First-principles data

crystal  symmetry  case  functional  remark  cell volume per atom [Å^3/atom]  experiment
yttrium manganese vanadium oxide (Y2MnVO6)  P21/c  -  PBE+U  -  11.7  -
molybdenum vanadium sulfide (Mo3VS8)  Pmm2  -  PBE+D3(BJ)  -  17.0  -
AlB3N2P2  Cm  -  DFT (r2SCAN)  -  10.1  -
magnesium zinc tin oxide (MgZnSn2O6)  Pm  -  PET-OMAD-S (machine-learned potential)  -  11.8  -
intermetallic SrZrNi10  P6/mmm  -  PET-OMat-S (machine-learned potential)  -  13.5  -
GaB2N3  R32  -  r²SCAN+D3(BJ)  -  10.8  -
sodium bismuth zirconium oxide (NaBiZr2O6)  Pmm2  -  SevenNet-l3i5 (machine-learned potential)  -  14.8  -
Ge2SnSiO8  P1  (001) in-plane biaxial strain of -1.5%  MACE-MPA-0 (machine-learned potential)  -  17.6  -
willemite-II Si3N4  I-43d  -  DFT (PBE)  -  9.8  Si3N4 (P63/m): volume = 10.39 Å³/atom (150 K, diffraction)
ordered Sc0.5In0.5N  Imma  -  DFT (r2SCAN)  -  12.0  -
Ga2AlSbN2As2  P3m1  -  MACE-MPA-0 (machine-learned potential)  -  17.8  -
yttrium scandium indium nitride (YScInN3)  Imm2  -  DFT-LDA  -  12.4  -
Mg2Cd  Cmcm  +0.8% uniaxial strain along [010]  DFT (PBE)  -  21.9  -
Bi3SbSe3Te3  R3m  -  PBE+D3(BJ)  -  30.2  -
bulk Janus 2H-MoSSe  -  -  GFN1-xTB (tight binding)  doubtful: it relaxed to a cell whose proportions differ from the given one's by over 8%  18.9  -
WMoS3Se  P3m1  -4.5% uniaxial strain along [0001]  PBE+D3(BJ)  -  17.2  -